Simulation summary

We ran GGA-PBEsol on scandium orthoaluminate [#167] (at 15 GPa) and found that its a-axis lattice constant is 5.032 angstrom, its cell parameter along the c axis is 12.05 angstrom, its D_calc is 4.522 g/cm^3, its average distance from each atom to its closest neighbor is 1.872 angstrom, its shortest Sc–neighbor distance in the first coordination shell is 2.002 angstrom and its longest Sc–X distance (X = first-shell neighbor) is 2.002 angstrom. Experiment gives ScAlO3 (perovskite, Pnma) at ambient pressure a density of 4.28 g/cm³.
We ran HSE06@PBE on K2HgO2 [I4/mmm] (-2% biaxial strain in the (110) plane) and found that its theoretical Eg (direct) is 3.858 eV.
When D023 MnPd3 [I4/mmm] is calculated with SevenNet-l3i5 (machine-learned potential), the V/N is 15 Å^3/atom. In experiments on it, the volume is 14.83 Å³/atom (diffraction).
We ran Tersoff (force field) on ordered Ge0.375Si0.625 [#8] and found that its V/N is 21 Å^3/atom.
When ordered Ge0.5Si0.5O2 [#216] is calculated with AM05, the Poisson's ratio νH in the Hill approximation is 0.363, the polycrystalline longitudinal elastic wave velocity vl is 8.540 km/s, the isotropic aggregate VS is 3.959 km/s and the Debye temperature from elastic constants is 494.4 K.
When TiNbAlC [#187] (biaxially strained by +0.8% in the (0001) plane) is calculated with r²SCAN, the mean density of states in a window of roughly ±0.2 eV centred on EF is 0.337 states/eV per atom, the total energy per atom referenced to zero strain is 1.945 meV atom⁻¹ and the mean in-plane normal stress in the tension-positive convention is 2.789 GPa.
When K2Sb2Al2O7 [P-3m1] (+1.2% shear strain between [1-100] and [0001]) is calculated with r2SCAN+D3(BJ)-ATM, the total (electronic + ionic) dielectric constant is 7.
We ran GGA-PBEsol on In3AlP3As [#39] (under uniaxial strain of +1% in the [010] direction, other dimensions fixed) and found that its average distance from each atom to its closest neighbor is 2.456 angstrom, its shortest In–neighbor distance in the first coordination shell is 2.546 angstrom and its longest In–X distance (X = first-shell neighbor) is 2.626 angstrom.
When FeCo4Ni3 [#156] is calculated with GGA-PBEsol, the net magnetic moment μ is 1.3 μB/atom.
We ran HSE on CdZn3O4 [Pm] (+3% biaxial strain in the (001) plane, other dimensions held) (remark: doubtful: it includes the strain energy of another functional's geometry) and found that its total energy per atom referenced to zero strain is 42.24 meV atom⁻¹.
When HfAl [#187] (under uniaxial strain of +2% in the [1-100] direction, other dimensions fixed) is calculated with vdW-DF-cx, the mean density of states in a window of roughly ±0.2 eV centred on EF is 1.101 states/eV per atom, the avg. Fermi velocity vF is 3.716 10⁵ m/s, the total energy per atom referenced to zero strain is 2.994 meV atom⁻¹ and the uniaxial stress (+ tensile, − compressive) is 2.477 GPa.
We ran GGA-PBEsol on Zr4Cu4HgGe [#65] (biaxially strained by -0.5% in the (010) plane) and found that its a-axis lattice constant is 4.124 angstrom, its lattice constant b is 13.17 angstrom, its cell parameter along the c axis is 6.122 angstrom, its D_calc is 8.915 g/cm^3, its average distance from each atom to its closest neighbor is 2.602 angstrom and its shortest Zr–neighbor distance in the first coordination shell is 2.744 angstrom.